Calculated properties

crystal; symmetry; functional; V/N [A^3/atom]; measured
TaBr4F6; P21/c; r2SCAN+rVV10; 19.8; -
C2 Sb2 Ti3 Zr1; P3m1, no. 156; r²SCAN; 15.7; -
Cl6 In2 Sn1 Tl2; C2/m, no. 12; r2SCAN+rVV10; 32.6; -
Al1 As1 Ga2 Se3; Cm, no. 8; r2SCAN+rVV10; 24.1; -
Bi1 O3 Rb3; P2₁3, no. 198; r²SCAN; 24.2; -
Ba6 Cl2 Eu1 F12; P6̄, no. 174; r²SCAN; 19.0; -
As2 Ca1 Mn1 Ru1; I4̄m2, no. 119; r²SCAN; 18.6; -
Pt1 Ti1 Zn1; P3̄m1, no. 164; r²SCAN; 15.2; -
FrClF4; Immm; r²SCAN; 19.9; -
C₆H₆N₂O₃; P1̄, no. 2; r2SCAN+rVV10; 9.3; volume 9.87 Å³/atom (150 K, diffraction)
B1 Fe1 Nb1; Pmma, no. 51; r²SCAN; 11.2; B1 Fe1 Nb1 (P-62m): volume 11.22 Å³/atom (diffraction)
C1 Ga1 Ru2 Y1; Cmcm, no. 63; r²SCAN; 15.6; -
K₂Co(C₂O₄)₂·6H₂O; P2₁/c, no. 14; r2SCAN+U+rVV10; 10.0; -
La2Pd3AuAs4; P-4m2; r²SCAN; 20.2; -
C3 N6 Pu2; C2/m, no. 12; r²SCAN; 13.9; -
Al1 Ca3 Ga1 Ge2; Imm2, no. 44; r²SCAN; 24.4; -
Rh2 Y3; P4/mbm, no. 127; r²SCAN; 22.8; -
Sc4Pt3Ag; R-3m; r²SCAN; 18.1; -
Cr1 O6 Ra1 Te1; C2, no. 5; r²SCAN; 15.3; -
In3Al; P4/mmm; r²SCAN; 23.9; -
Np2 Pu1 Rb3 Te6; P3̄1m, no. 162; r2SCAN+rVV10; 39.2; -
Al1 F6 Sr1; R3̄m, no. 166; r²SCAN; 12.1; -
RbClO3; R3m; r²SCAN; 17.3; volume 17.51 Å³/atom (diffraction)
Ca4In3; R-3; r²SCAN; 29.5; -